DFT results

With rev-vdW-DF2, we obtain for Zr3Al in Pm-3m a lattice constant a of 4.355 Å. Measurements on it find a = 4.381 Å (L1_2).

With r2SCAN+D4, we obtain for Cs-I a lattice constant a of 6.250 Å. Experimentally, Cs (Im-3m) has a = 6.14 Å.

Calculations on C11b WSi2 with r2SCAN+D4 yield a lattice constant a of 3.202 Å and a lattice constant c of 7.786 Å. Measurements on WSi2 (I4/mmm) find a = 3.212, c = 7.835 Å (MoSi2 type).

With r2SCAN0, we obtain for L12 UAl3 a lattice constant a of 4.288 Å. Experimentally, it has a = 4.287 Å (cubic).

Calculations on orthorhombic Ba2SiO4 in No. 62 with r2SCAN0 yield a lattice constant a of 7.487 Å, a lattice constant b of 5.777 Å and a lattice constant c of 10.213 Å. When it is measured, a = 7.507, b = 5.811, c = 10.22 Å (powder XRD, on the paper's own axes).

With LDA, we obtain for Heusler Co2TiAl in No. 225 a lattice constant a of 5.697 Å. When Co2TiAl (Fm-3m) is measured, a = 5.846 Å (L21 Heusler, polycrystal, X-ray Debye-Scherrer).

With HSE06, we obtain for B20 RuGe in P213 a lattice constant a of 4.827 Å. Experiment gives it a = 4.846 Å (FeSi type, x-ray diffraction).

With r2SCAN+rVV10, we obtain for trigonal Ba3MgNb2O9 in No. 164 a lattice constant a of 5.765 Å and a lattice constant c of 7.076 Å. Measurements on it find a = 5.77, c = 7.08 Å (hexagonal perovskite, ceramic, X-ray diffraction).

With r2SCANh, we obtain for orthorhombic CsSnI3 in No. 62 (remark: it relaxed far from the starting structure) a lattice constant a of 8.854 Å, a lattice constant b of 12.414 Å and a lattice constant c of 8.573 Å. Experiment gives CsSnI3 (Pnma) a = 10.35, b = 4.763, c = 17.684 Å (300 K, diffraction, on the paper's own axes).

With r2SCAN+D4, we obtain for orthorhombic GdSi in No. 62 a lattice constant a of 7.934 Å, a lattice constant b of 3.860 Å and a lattice constant c of 5.767 Å. In experiments on GdSi (Pnma), a = 7.973, b = 3.858, c = 5.753 Å (diffraction, on the paper's own axes).

With rVV10, we obtain for rhombohedral K3B6O10Cl in No. 160 a lattice constant a of 10.128 Å and a lattice constant c of 8.851 Å. As measured, K3B6O10Cl (R3m) has a = 10.062, c = 8.836 Å (X-ray diffraction).

Calculations on AsI3 in R-3 with PBE (remark: it relaxed far from the starting structure) yield a lattice constant a of 7.331 Å and a lattice constant c of 22.748 Å. In the lab, it shows a = 7.19, c = 21.36 Å (trigonal, D0_5 type).

Calculations on tetragonal ThOS in No. 129 with HSE06 yield a lattice constant a of 3.956 Å and a lattice constant c of 6.751 Å. In experiments on ThOS (P4/nmm), a = 3.96, c = 6.75 Å (PbFCl type).

Calculations on tetragonal MnGeP2 in No. 122 with PBE0 yield a lattice constant a of 5.642 Å and a lattice constant c of 10.601 Å.

With vdW-DF-cx, we obtain for KAg2PS4 in I-42m a lattice constant a of 6.594 Å and a lattice constant c of 8.061 Å. In experiments on it, a = 6.647, c = 8.169 Å (diffraction).

With r2SCAN0, we obtain for cubic Cr3Ir in No. 223 a lattice constant a of 4.905 Å. Experimentally, it has a = 4.668 Å (A15).

Calculations on stannite-type Cu2CoSnS4 with r2SCAN0 yield a lattice constant a of 5.403 Å and a lattice constant c of 10.835 Å. As measured, Cu2CoSnS4 (I-42m) has a = 5.402, c = 10.805 Å (stannite, 300 K).

With HSE06+D3, we obtain for NaCl-type DyAs a lattice constant a of 5.702 Å. When it is measured, a = 5.78 Å (diffraction).

Calculations on 2H graphite (C) with rev-vdW-DF2 yield a lattice constant a of 2.465 Å and a lattice constant c of 6.654 Å. Experiment gives it a = 2.47, c = 6.724 Å (2H graphite, X-ray powder diffraction).

Calculations on monoclinic Ba2ZnV2O8 in No. 14 with r2SCAN+D3 yield a lattice constant a of 7.885 Å, a lattice constant b of 16.113 Å, a lattice constant c of 6.136 Å and a cell angle β of 90.46 degrees.

With PBEsol, we obtain for cubic Tl2O3 in No. 206 a lattice constant a of 10.607 Å. In experiments on Tl2O3 (Ia-3), a = 10.59 Å (D5_3 (bixbyite type), diffraction).

Calculations on zircon-type YAsO4 in I41/amd with r2SCAN0 yield a lattice constant a of 7.027 Å and a lattice constant c of 6.264 Å. In the lab, it shows a = 7.039, c = 6.272 Å (chernovite, single crystal).

Calculations on rhombohedral RbBO2 in No. 167 with vdW-DF-cx yield a lattice constant a of 13.223 Å and a lattice constant c of 7.604 Å. As measured, it has a = 13.157, c = 7.743 Å (293 K).

Calculations on CsGeB3O7 in Pna21 with PBE yield a lattice constant a of 9.703 Å, a lattice constant b of 10.236 Å and a lattice constant c of 7.084 Å. As measured, it has a = 9.542, b = 9.823, c = 7.009 Å (293 K, diffraction, on the paper's own axes).

With optB88-vdW, we obtain for A15 Nb3Pb a lattice constant a of 5.366 Å. Experimentally, it has a = 5.333 Å (diffraction).

With optB86b-vdW, we obtain for C15 HfZn2 in Fd-3m a lattice constant a of 7.276 Å. Measurements on HfZn2 (Fd-3m) find a = 7.32 Å (experimental value quoted from Drašner and Blažina).

With RPBE, we obtain for hexagonal ZrIrSn in No. 190 a lattice constant a of 7.432 Å and a lattice constant c of 7.455 Å. Measurements on ZrIrSn (P-62c) find a = 7.321, c = 7.322 Å (single crystal, single-crystal X-ray diffraction).

With RPBE, we obtain for fluorite-type LaH2 in Fm-3m a lattice constant a of 5.706 Å. As measured, LaH2 (Fm-3m) has a = 5.663 Å (cubic, 0 K).

Calculations on orthorhombic Tb4GaSbS9 in No. 41 with r2SCAN yield a lattice constant a of 13.536 Å, a lattice constant b of 13.891 Å and a lattice constant c of 14.149 Å. Measurements on Tb4GaSbS9 (Aea2) find a = 13.53, b = 13.85, c = 14.05 Å (293 K, diffraction, on the paper's own axes).

With PBE+D3, we obtain for monoclinic SrCrO4 a lattice constant a of 6.756 Å, a lattice constant b of 7.420 Å, a lattice constant c of 8.621 Å and a cell angle β of 126.52 degrees. Experiment gives SrCrO4 (P21/c) a = 7.065, b = 7.376, c = 6.741 Å (monazite-type, P21/n setting, powder XRD, on the paper's own axes).

With r2SCAN, we obtain for hcp Tb a lattice constant a of 3.637 Å and a lattice constant c of 5.729 Å. Experiment gives Tb (P63/mmc) a = 3.604, c = 5.698 Å (hexagonal).

Calculations on Re2P in Pnma with optB86b-vdW yield a lattice constant a of 5.552 Å, a lattice constant b of 2.947 Å and a lattice constant c of 10.072 Å. In the lab, Re2P (Pnma) shows a = 5.54, b = 2.939, c = 10.04 Å (diffraction, on the paper's own axes).